1. orthorhombic V₂NbC [Cmmm]: r2SCAN meta-GGA volume 12.7 Å³/atom
2. trigonal SrGe₂ [P-3m1]: vdW-DF-cx volume 24.9 Å³/atom; vs observed: volume = 25.11 Å³/atom (diffraction)